Simulation summary

Task: estimate the HSE06 result for sulvanite copper niobium selenide.
Answer: calculated band gap 2.20 eV
Measurements on Cu3NbSe4 (P-43m) find a band gap of 2.17 eV (powder, diffuse reflectance edge).

Task: estimate the r²SCAN result for PrZn2Ge2 [I4/mmm] (remark: 4f levels left out).
Answer: calculated band gap 0.00 eV

Task: estimate the evGW0 result for MgGeAs2 [I-42d].
Answer: calculated band gap 1.79 eV

Task: estimate the HSE06 result for CaAl9HfO15(BO3) [#176].
Answer: calculated band gap 6.72 eV

Task: estimate the HSE06 result for GeVO4 [#109].
Answer: calculated band gap 2.88 eV

Task: estimate the HSE06 result for LiNdTi2O6 [#26] (remark: 4f levels left out).
Answer: calculated band gap 4.72 eV

Task: estimate the r2SCAN+rVV10 result for Sn2Te5 [C2/m].
Answer: calculated band gap 0.17 eV

Task: estimate the HSE06 result for Ba2Cu2CoO2S2 [#139].
Answer: calculated band gap 2.36 eV